Computed values

At the PBEsol+DMFT level, CuO2F (C2221) shows a largest paramagnetic-state d-shell local moment at long times of 0.111 μB, a max. d-shell μ_inst of 0.917 μB and a quasiparticle mass enhancement 1/Z of 1.498.
According to r²SCAN+D3(BJ), Hf4ZrS8Te2 (C2/m, No. 12) (at a pressure of 1 GPa) has a calculated band gap of 0.00 eV.
At the rev-vdW-DF2 level, GeSe (Pmma, No. 51) (in the GeS lattice) shows a mean density of states in a window of roughly ±0.2 eV centred on EF of 0.132 states/eV per atom.
At the r²SCAN+D3(BJ) level, In2Al5GaTe4S4 (Cm) (+1.2% biaxial strain in the (100) plane) shows a volume of 27.4 Å³/atom.
According to TASK, Sr2CrTaO6 (I4/m, No. 87) (remark: not the ground state) has a maximum local spin moment of 2.966 μB and a median energy of optical excitations of 8.033 eV.
At the WC level, Sr2ZrSnO6 (P4/mmm) shows a volume of 13.9 Å³/atom.
At the revTPSS level, Fe3As (Pm-3m, No. 221) shows a volume of 12.1 Å³/atom.
According to HSE06@PBE, W3MoO12 (Pmm2, No. 25) (-1% equibiaxial strain in (010)) has a calculated band gap of 1.99 eV.
At the PET-OMAD-S (machine-learned potential) level, Zn5S2Se2Te (P-1) (remark: without LO-TO splitting) shows a maximum zone-center phonon frequency (no LO-TO splitting) of 263 cm⁻¹.
According to PET-OMat-S (machine-learned potential), FeCoPd5 (R3m, No. 160) has a modulus of rigidity (Hill average) of 60.78 GPa, a VRH Young's modulus of 161.4 GPa, an elastic stiffness c11 of 250.6 GPa, an elastic stiffness c12 of 118.3 GPa, an elastic stiffness c13 of 95.74 GPa and an elastic stiffness c33 of 283.9 GPa.
At the PET-OMat-S (machine-learned potential) level, Si3As4 (P-43m, No. 215) shows a modulus of rigidity (Hill average) of 39.92 GPa, a VRH Young's modulus of 96.32 GPa, an elastic stiffness c11 of 89.24 GPa, an elastic stiffness c12 of 37.38 GPa, an elastic stiffness c44 of 53.31 GPa and a Poisson's ratio (Voigt–Reuss–Hill average) of 0.206.
At the rev-vdW-DF2 level, MoO3 (Cmcm, No. 63) (uniaxially strained by +0.5% along [010]) shows a strain-induced change in total energy of -0.065 meV/atom and an axial stress under uniaxial loading (tensile positive) of 0.129 GPa.
At the PBEsol level, InAlPSb (P-4m2, No. 115) (in the InGaPSb lattice) shows a mean nearest-neighbour (NN) spacing of 2.535 Å and an average Al-site bond length (4 nearest neighbors) of 2.537 Å.
At the PBEsol level, HgZn4As3 (R-3m, No. 166) (in the NaZn4As3 lattice) shows a calculated band gap of 0.00 eV.
At the MACE-MPA-0 (machine-learned potential) level, Ti4Ge3O (Cmmm, No. 65) (remark: doubtful: it relaxed to a cell whose proportions differ from the given one's by over 8%) shows a modulus of rigidity (Hill average) of 21.98 GPa, a VRH Young's modulus of 61.78 GPa, a Poisson's ratio (Voigt–Reuss–Hill average) of 0.406, an aggregate compressional wave velocity VP of 4.938 km/s, a transverse acoustic velocity vT in polycrystalline form of 1.966 km/s and a ΘD (elastic) of 265.8 K.
According to r²SCAN, Mg4IrPtAl2 (P-6m2) (+2% biaxial strain in the (0001) plane) has a mean density of states in a window of roughly ±0.2 eV centred on EF of 0.487 states/eV per atom and a mean in-plane normal stress in the tension-positive convention of 4.096 GPa.
At the HSE06 level, Ag4Bi (C2/m) shows a wavenumber of the lowest-lying optical phonon at the Brillouin zone centre (negative if imaginary) of 59.59 cm⁻¹.
According to HSE06, Cs4Ge2Cl4IBr3 (Amm2, No. 38) has a calculated band gap of 2.35 eV.
According to r²SCAN, HgCd4S5 (I-4, No. 82) has a harmonic mean of the directional hole effective masses of 0.294 m₀.
According to PBE0, BeCuGaSe3 (Cc, No. 9) (-1% equibiaxial strain in (001)) has a calculated band gap of 2.90 eV.
According to LDA, PbGe14Si (P3m1, No. 156) has a mean density of states in a window of roughly ±0.4 eV centred on EF of 0.126 states/eV per atom.
At the LDA level, Al7N5As2 (R3m, No. 160) (remark: doubtful: it includes the strain energy of another functional's geometry) shows an enthalpy of formation of -1.24 eV/atom.
According to PET-MAD-S 1.6 (machine-learned potential), K9NTe3 (Pm-3m) has an enthalpy of formation of -0.76 eV/atom.
At the PBEsol level, L12 TiIr3 (at a pressure of 8 GPa) shows a volume of 13.8 Å³/atom. Experimentally, TiIr3 (Pm-3m) at ambient pressure has a volume of 14.21 Å³/atom (diffraction).
At the SOGGA level, stannite Cu2CdSnSe4 (I-42m, No. 121) ([100], [001] shear strain component = +2.25%) shows a strain-induced change in total energy of 1.055 meV/atom and a stress in shear of 0.642 GPa.
At the DD-r²SCANH level, Pb2HfZrO6 (P4/mmm) (on the lattice of Pb2HfTiO6) shows a calculated band gap of 3.77 eV.
At the r²SCAN level, L12 Fe3Pt (Pm-3m) (spins parallel) shows a mean density of states in a window of roughly ±0.2 eV centred on EF of 0.932 states/eV per atom, a mean Fermi speed of 2.930 10⁵ m/s, a spin polarisation in the vicinity of the Fermi level of -80.06 % and a maximum local spin moment of 3.052 μB. When Fe3Pt (ordered fcc, Pm-3m) is measured, the ordered moment is 2.7 μB (for Fe).
According to r²SCAN+rVV10, CrFCl2 (Immm, No. 71) (under biaxial strain of +2% in the (001) plane, other dimensions fixed) has a magnetization M of 0.75 μB per atom.
At the r²SCAN level, Y3Sc3In2N8 (P2/m, No. 10) shows a calculated band gap of 1.19 eV.
According to PBEsol, AgCu2GaTe4 (I-42m, No. 121) (+1% equibiaxial strain in (001)) has a calculated band gap of 0.00 eV.
At the r²SCAN+rVV10 level, Zr2TiSe6 (P-31m) shows a calculated band gap of 0.32 eV.
According to r²SCAN, Ti4Nb4Ta4CoCu3 (P-43m) has a mean density of states in a window of roughly ±0.4 eV centred on EF of 0.911 states/eV per atom, a spin polarisation in the vicinity of the Fermi level of 1.55 % and a maximum local spin moment of 1.539 μB.